1. CoB (cobalt boride) [Pnma, #62], under biaxial strain of +0.8% in the (001) plane: r²SCAN unit cell dimension a 5.154 Å, unit cell dimension b 3.069 Å, c-axis length 3.856 Å, ρ_calc 7.594 g/cm³, ⟨dNN⟩ 1.953 Å, shortest B–neighbor distance in the first coordination shell 1.842 Å [experiment: CoB (Pnma): a = 5.243, b = 3.037, c = 3.948 Å (diffraction, on the paper's own axes); unstrained CoB (orthorhombic, Pnma): density = 7.25 g/cm³]
2. Zr-Ag-Ga compound ZrAgGa₂ [P4/mmm, #123]: r²SCAN unit cell dimension a 4.213 Å, c-axis length 3.946 Å, ρ_calc 8.028 g/cm³, ⟨dNN⟩ 2.886 Å, shortest Ag–neighbor distance in the first coordination shell 2.886 Å, largest Ag–ligand distance in the first coordination shell 2.979 Å
3. SnSiGe₂ [P4̄m2, #115], at 2 GPa: r²SCAN unit cell dimension a 4.072 Å, c-axis length 5.804 Å, ρ_calc 5.039 g/cm³, ⟨dNN⟩ 2.461 Å, shortest Ge–neighbor distance in the first coordination shell 2.420 Å, largest Ge–ligand distance in the first coordination shell 2.586 Å
4. SbOF [P21]: rVV10 (remark: doubtful) unit cell dimension a 3.762 Å, unit cell dimension b 4.192 Å